{"formula": "K5Sr2As3", "sg": "I4/mmm, #139", "xc": "HSE06@PBE", "calculated band gap [eV]": 0.8}
{"formula": "ScAg2", "sg": "I4/mmm, #139", "case": "constrained to the ScCu2 lattice", "xc": "GGA-PBEsol", "density of states within about 0.2 eV of the Fermi level [states/eV per atom]": 0.314, "mean Fermi velocity [10⁵ m/s]": 5.776}
{"formula": "open-framework Si (Si24)", "sg": "Cmcm", "case": "-1.5% biaxial strain in the (100) plane", "xc": "GGA-PBEsol", "volume [Å³ per atom]": 21, "experimental value": "unstrained Si (Fd-3m): volume = 20.02 Å³/atom (300 K, diffraction)"}
{"formula": "SnSi7", "sg": "R3", "case": "-1.5% biaxial strain in the (11-20) plane", "xc": "GGA-PBEsol", "energy relative to the unstrained cell [meV/atom]": 5.235, "mean in-plane stress, positive in tension [GPa]": -2.956}
{"formula": "Sc3CoB2C2", "sg": "Imm2, #44", "case": "(010) plane strained biaxially by +0.5%", "xc": "GGA-PBEsol", "volume [Å³ per atom]": 12}
{"formula": "WGeSi", "sg": "I4mm, #107", "xc": "PET-MAD-S 1.6 (machine-learned potential)", "volume [Å³ per atom]": 14}
{"formula": "columbium (Nb)", "xc": "GGA-PBE", "density of states within about 0.2 eV of the Fermi level [states/eV per atom]": 1.548, "mean Fermi velocity [10⁵ m/s]": 5.508}
{"formula": "ordered PbSn4Se2.5Te2.5", "sg": "Cm, #8", "case": "(001) plane strained biaxially by -0.8%", "xc": "GGA-PBEsol", "volume [Å³ per atom]": 29}
{"formula": "B3 aluminum monophosphide", "xc": "MS2", "calculated band gap [eV]": 2.0, "experimental value": "band gap = 2.45 eV (zincblende, 298 K, indirect)"}
{"formula": "Ge5SiN8", "sg": "Pm", "xc": "HSE06@PBE", "calculated band gap [eV]": 4.0}
{"formula": "β′-CuZn", "xc": "rVV10", "density of states within about 0.2 eV of the Fermi level [states/eV per atom]": 0.254, "mean Fermi velocity [10⁵ m/s]": 12.83}
{"formula": "4H-carborundum", "sg": "P63mc, #186", "case": "+3% axial strain in the [0001] direction", "xc": "GGA-PBE", "lattice constant a [Å]": 3.087, "lattice constant c [Å]": 10.43, "density [g/cm³]": 3.092, "mean distance to the nearest neighbour [Å]": 1.901, "shortest distance from C to its first shell of neighbours [Å]": 1.900, "longest distance from C to its first shell of neighbours [Å]": 1.950, "experimental value": "unstrained SiC (4-layer polytype, P63mc): density = 3.2 g/cm³ (ceramic, sintered, mixed 4H/6H, powder with 1.69 wt% O); unstrained SiC (4H, P63mc): a = 3.081, c = 10.085 Å"}
{"formula": "ordered W0.5Mo0.5Si2", "sg": "P2, #3", "case": "-2.4% biaxial strain parallel to (001), zero out-of-plane strain", "xc": "PET-OMAD-S (machine-learned potential)", "energy relative to the unstrained cell [meV/atom]": 26.57, "mean in-plane stress, positive in tension [GPa]": -14.22}
{"formula": "NaCl-type cadmium(II) telluride", "xc": "PET-MAD-S 1.6 (machine-learned potential)", "energy of formation [eV per atom]": -0.4, "experimental value": "CdTe (F-43m): formation enthalpy = -92.5 kJ/mol (single crystal, 298 K)"}
{"formula": "HgPbSe2", "sg": "P3m1", "xc": "GGA-PBE", "calculated band gap [eV]": 0.5}
{"formula": "Ni3Cu4", "sg": "C2/m", "xc": "PET-OMat-S (machine-learned potential)", "bulk modulus [GPa]": 171}
{"formula": "zirconium disulphide (ZrS2)", "sg": "Fd-3m, #227", "xc": "GGA-PBEsol", "density [g/cm³]": 3.783, "mean distance to the nearest neighbour [Å]": 2.551, "lattice constant a [Å]": 10.29, "mean distance from the Zr site to its 6 nearest neighbours [Å]": 2.551, "experimental value": "ZrS2 (phase not stated): density = 3.87 g/cm³ (hexagonal)"}
{"formula": "ordered Ta0.8Nb0.2C", "sg": "I4/mmm, #139", "case": "pressurized to 4 GPa", "xc": "GGA-PBE", "change in volume [%]": -1.222}
{"formula": "GaAl7As8", "sg": "P-4m2", "case": "+3% biaxial strain in the (001) plane, other dimensions held", "xc": "r2SCAN meta-GGA", "calculated band gap [eV]": 1.6}
{"formula": "Cd2Zn2S3Se", "sg": "P3m1", "xc": "PET-OMat-S (machine-learned potential)", "volume [Å³ per atom]": 24}
{"formula": "SbBP2", "sg": "P3m1, #156", "xc": "PET-OMat-S (machine-learned potential)", "elastic constant C11 [GPa]": 139.6, "elastic constant C12 [GPa]": 21.58, "elastic constant C13 [GPa]": -6.02, "elastic constant C33 [GPa]": 60.23, "elastic constant C44 [GPa]": -4.41}
{"formula": "ordered Mg0.375Zn0.625S", "sg": "Pm, #6", "xc": "GGA-PBE", "mean distance from the S site to its 4 nearest neighbours [Å]": 2.402}
{"formula": "SnCdSe2", "case": "isolated sheet", "xc": "GGA-PBE", "remark": "doubtful", "electron affinity [eV]": 3.9}
{"formula": "plumbous chloride (PbCl2)", "sg": "Fm-3m, #225", "case": "-1.5% axial strain in the [110] direction", "xc": "HSE06 hybrid DFT", "calculated smallest direct gap [eV]": 5.213, "experimental value": "unstrained PbCl2 (orthorhombic, Pnma): band gap = 4.86 eV (5 K, from n=1 and n=2 excitons, assumed hydrogenic, exciton series)"}